When a film, in (001) orientation, of tantalum(IV) carbide (around 11 angstroms thick, outermost tantalum swapped out for niobium) is calculated with BLYP, the theoretical band gap is 0.00 eV.

When SrSnO3 (Pnma) is measured, the optical gap is 4.06 eV (perovskite). We ran rSCAN on orthorhombic SrSnO3 (space group Pnma) and found that its theoretical band gap is 2.24 eV.

We ran HSE06 on tetragonal γ-lithium aluminium oxide(001) (11.0 Å thick) and found that its theoretical band gap is 5.50 eV.

When MgGeN2 (Pna21) is measured, the band gap is 4.28 eV (film, optical transmittance). When magnesium germanium nitride(11-20) (space group P3m1) (6.4 Å thick) is calculated with HSE06@PBE, the theoretical band gap is 2.33 eV.

We ran LDA on NiCo<sub>2</sub>Ge<sub>2</sub>(11-20) (space group P3m1) (7.7 Å thick) and found that its theoretical band gap is 0.00 eV.

In the lab, bulk Te (P3121) shows a band gap of 0.33 eV (0 K). When tellurium(0001) (space group P3<sub>1</sub>21) (11.9 Å thick) is calculated with r2SCAN+D3(BJ), the theoretical band gap is 0.00 eV.

When Co3Fe2NiP4 (space group Pmm2) is calculated with LDA, the theoretical band gap is 0.00 eV.

When K<sub>2</sub>Na<sub>2</sub>OI<sub>2</sub> (space group I4/mmm) is calculated with PBEsol (remark: doubtful: it relaxed to a cell whose proportions differ from the given one's by over 8%), the theoretical band gap is 1.41 eV.

We ran rVV10 on ordered Sn<sub>0.5</sub>Ge<sub>0.5</sub> (space group R-3m) and found that its theoretical band gap is 0.00 eV.

When a 2D form of FeNbSe<sub>4</sub> (space group Cm) (N = 3 layers) is calculated with r2SCAN+rVV10 (remark: doubtful), the theoretical band gap is 0.00 eV.

We ran HSE06@PBE on the (11-20) face of rhombohedral AgLi3PCl (space group No. 160) (film thickness 10.6 Å) and found that its theoretical band gap is 2.29 eV.

Measurements on bulk Ta2O5 (phase not stated) find a band gap of 3.9 eV. We ran GLLB-SC on ditantalum pentoxide(010) (space group Cmmm) (19.5 Å thick) and found that its theoretical band gap is 2.87 eV.

When In<sub>3</sub>P<sub>2</sub>As (space group P3m1) is calculated with PBEsol, the theoretical band gap is 0.15 eV.

We ran HSE06@PBE on the (010) surface of Ga5AlAs6 (space group Cm) (18.3 Å film) and found that its theoretical band gap is 1.42 eV.

We ran LDA on ReWS<sub>3</sub>Se (space group P3m1) and found that its theoretical band gap is 0.00 eV.

When bulk AlN (2H, P63mc) is measured, the band gap is 6.2 eV (300 K). We ran PBE0@PBE on aluminium nitride(10-10) (13.5 Å thick) and found that its theoretical band gap is 4.74 eV.

When YNbO4 (monoclinic fergusonite, C2/c) is measured, the band gap is 4.55 eV (powder, UV-vis diffuse reflectance). We ran HSE06@PBE on YNbO4 (space group P21) and found that its theoretical band gap is 4.57 eV.

When ordered Cd<sub>0.5</sub>Zn<sub>0.5</sub>Te(11-20) (space group R3m) (9.0 Å thick) is calculated with HSE06@PBE, the theoretical band gap is 2.20 eV.

When Bi<sub>3</sub>SbSeTe<sub>5</sub> (space group P1) is calculated with HSE03, the theoretical band gap is 0.42 eV.

Experiment gives bulk CaF2 (Fm-3m) a band gap of 12.2 eV. We ran PBE on cotunnite-type calcium difluoride(010) (3.6 Å thick) and found that its theoretical band gap is 7.41 eV.

When Hf<sub>3</sub>TiCN<sub>3</sub>(110) (space group P4mm) (11.3 Å thick) is calculated with PBE, the theoretical band gap is 0.00 eV.

When NbNi3 (space group Pmmn) is calculated with WC, the theoretical band gap is 0.00 eV.

We ran PBE on a film, in (100) orientation, of PdAg<sub>3</sub> (around 10 angstroms thick, outermost palladium swapped out for cadmium) and found that its theoretical band gap is 0.00 eV.

We ran PBEsol on W<sub>4</sub>Mo<sub>3</sub>(110) (space group I4/mmm) (6.7 Å thick) and found that its theoretical band gap is 0.00 eV.